When monoclinic MgSnO$_2$ in Pm (at 7.5 gigapascals) is calculated with PBEsol+D3, the calculated band gap is 0.9 eV.
We ran HSEsol on Ca3SnO in Pm-3m (on the lattice of Sr3SnO) and found that its calculated band gap is 0.6 eV.
When cubic In$_2$PAs in F$\bar{4}$3m (-1.6% equibiaxial strain in (001)) is calculated with DFT-LDA, the calculated band gap is 0.0 eV.
When monoclinic TiSiN$_2$O in Cm is calculated with PBE0, the calculated band gap is 4.2 eV.
When trigonal MoCrS$_2$Se$_2$ in P3m1 (-1.2% equibiaxial strain in (0001)) is calculated with SCAN, the calculated band gap is 0.3 eV.
We ran HSE06@PBE on rhombohedral KLuS$_2$ (potassium lutetium sulfide) in R$\bar{3}$m (+1.5% equibiaxial strain in (10$\bar{1}$0)) and found that its calculated band gap is 3.4 eV. Measurements on KLuS2 (R-3m) find an optical gap of 4.03 eV (at room temperature, by photoluminescence excitation, on Eu-doped single-crystalline platelets).
When monoclinic SnGe$_7$ in Cm (+2% equibiaxial strain in (001)) is calculated with SCAN, the calculated band gap is 0.0 eV. In experiments on SnGe7 (alloy, Fd-3m), the band gap is 0.49 eV (film, 4 K, photoluminescence peak).
When trigonal MgZn$_7$O$_8$ in P3m1 is calculated with HSE06 hybrid DFT, the calculated band gap is 2.5 eV.
When cubic CsNaNiF$_6$ in F$\bar{4}$3m is calculated with DFT (PBEsol), the calculated band gap is 1.7 eV.
When CdSiBi2 in P3m1 is calculated with DFT (PBEsol), the calculated band gap is 0.0 eV.
When rhombohedral Al$_2$PSb in R3m (at 0.5 gigapascals) is calculated with HSEsol, the calculated band gap is 1.1 eV.
When trigonal In$_3$NAs$_2$ in P3m1 is calculated with DFT (PBEsol), the calculated band gap is 0.0 eV.
When trigonal Zr$_3$S$_2$Se$_4$ in P$\bar{3}$m1 (in the Sn$_3$S$_2$Se$_4$ lattice) is calculated with DFT-LDA, the calculated band gap is 0.3 eV.
When trigonal CdGa$_2$SnO$_6$ in P$\bar{3}$m1 (+1% equibiaxial strain in (0001)) is calculated with PBE+D3(BJ), the calculated band gap is 0.0 eV.
When SiO2 in C2221 (+3% uniaxial strain along [001], other dimensions held) is calculated with GW (G0W0@PBE), the calculated band gap is 8.7 eV. Experiment gives unstrained SiO2 (amorphous, fused silica) a band gap of 9.0 eV (298 K).
We ran DFT-LDA on orthorhombic Li$_2$Ta$_2$P$_3$Cl$_3$ in Amm2 and found that its calculated band gap is 0.0 eV.
When orthorhombic InGa$_2$As$_2$Sb in Imm2 (+2% biaxial strain in (001), no Poisson relaxation) is calculated with HSE06+D3(BJ)-ATM (remark: doubtful: the step to a band edge, which was taken from another method's bands, may not hold here), the calculated band gap is 0.0 eV.
When trigonal Sn$_2$GeSi in P3m1 is calculated with rSCAN (remark: doubtful: so small a gap may close between the k-points), the calculated band gap is 0.0 eV.
We ran rev-vdW-DF2 on hexagonal Ga$_2$SbI in P$\bar{6}$m2 and found that its calculated band gap is 0.0 eV.
When cubic rubidium hexabromostannate (-1.5% equibiaxial strain in (110)) is calculated with r2SCAN meta-GGA, the calculated band gap is 1.6 eV.
When trigonal InAlNSb in P3m1 is calculated with DFT (PBEsol), the calculated band gap is 0.0 eV.
When Li2AgBi in F-43m (+0.5% uniaxial strain along [001]) is calculated with DFT (PBEsol), the calculated band gap is 0.0 eV.
We ran DFT (PBE) on CuGaSSe in I212121 and found that its calculated band gap is 0.3 eV. In the lab, CuGaSSe (I-42d) shows an optical gap of 1.92 eV (temperature not clearly stated, probably 77 K, absorption).
We ran DFT (PBE) on trigonal Al$_3$NPAs in P3m1 (uniaxially strained by +1.5% along [0001], zero transverse strain) and found that its calculated band gap is 0.0 eV.
When rhombohedral KLiTa$_2$O$_6$ in R3 is calculated with HSE06@PBE, the calculated band gap is 4.7 eV.
We ran PBE+D3 on cubic Ge$_5$SiN$_8$ in F$\bar{4}$3m (-2% equibiaxial strain in (001)) and found that its calculated band gap is 1.8 eV.
When trigonal TaMoN$_2$ in P3m1 is calculated with optB88-vdW, the calculated band gap is 0.0 eV.
We ran r2SCAN meta-GGA on rhombohedral BaAl$_2$ZrO$_6$ in R32 and found that its calculated band gap is 3.5 eV.
We ran DFT (PBE) on CdZnSSe in R3m and found that its calculated band gap is 1.0 eV. In experiments on Cd0.5Zn0.5S0.5Se0.5 (wurtzite, P63mc), the band gap is 2.43 eV (film, 300 K, optical transmission).
We ran WC on rhombohedral WMoSiN in R3m (at 1.5 gigapascals) and found that its calculated band gap is 0.0 eV.
When CdMn2O3 in C2/m (spins alternating (010) planes) is calculated with DFT (PBEsol), the calculated band gap is 0.0 eV.
We ran DFT (PBEsol) on wurtzite cadmium(II) sulfide in P6$_3$mc (under uniaxial strain of -1.6% in the [11$\bar{2}$0] direction) and found that its calculated band gap is 1.0 eV. Experiment gives unstrained CdS (greenockite, P63mc) a band gap of 2.4 eV.